Task: estimate the DFT-PBE result for Li2CeAs2 [P-3m1].
Answer: V/N 21.7 Å³/atom

Q: What does DFT-PBEsol give for bismuth scandate (BiScO3) [R3m]?
A: The V/N is 14.4 Å³/atom.
Experimentally, BiScO3 (C2) has a volume of 13.73 Å³/atom (diffraction).